Simulation summary

TiMoGe4 [Cmmm] | LAK | volume 15.9 Å3/atom
dhcp palladium | HSE06 hybrid DFT | DOS near E_F (about ±0.2 eV) 1.560 states/eV per atom | ⟨v_F⟩ 2.962 10⁵ m/s
Rb2InLaS4 [P2/m, monoclinic] | DFT (PBEsol) | lowest Γ-point phonon frequency excluding acoustic modes (imaginary reported as negative) 54.22 cm-1
Cs2Ag2ZnHgSe4 [C222, orthorhombic] | rev-vdW-DF2 (remark: doubtful: the gap is so narrow that the bands may be inverted) | electron band mass 0.11 m0
cubic titanium trialuminide | DFT (PBEsol) | lowest Γ-point phonon frequency excluding acoustic modes (imaginary reported as negative) 262.2 cm-1
TiGeAs [I4mm, tetragonal] | r2SCAN+SOC | calculated band gap E_g 0.00 eV
Al3Ga2Sb2As3 [Cm, monoclinic] | HSE06 hybrid DFT | calculated band gap E_g 1.53 eV
K2CuIrH6 [P-3m1] | evGW0@PBEsol | calculated direct gap E_g,dir 3.743 eV
MgAg2SiSe4 [I-4, tetragonal] | r2SCAN+rVV10 | formation enthalpy -0.60 eV per atom
ZnAlPO [Pca21, orthorhombic] | DD-r2SCANH | calculated band gap E_g 2.65 eV
Sc2Te3 (scandium(III) telluride) [R-3c, rhombohedral] | AM05 (remark: doubtful) | electron band mass 0.23 m0
ferroelectric sodium nitrite | AM05 | calculated band gap E_g 2.35 eV [experiment: optical gap 3.22 eV (77 K, optical absorption onset)]
MgCd2S2Te [P3m1, trigonal], +1.5% (0001) biaxial strain | r2SCAN meta-GGA | E_strained − E_unstrained 3.402 meV/atom | average in-plane stress (tensile positive) 1.296 GPa
AgCuZn4 [P4/mmm, tetragonal] | DFT-LDA (remark: without LO-TO splitting) | highest optical phonon frequency at Γ 233 cm-1
SrCa2MgO4 [Cmmm, orthorhombic] | HSE06+BSE | n at 589 nm including e–h interaction 2.040
B2AsP [P-4m2, tetragonal] | GFN1-xTB (tight binding) | volume 12.5 Å3/atom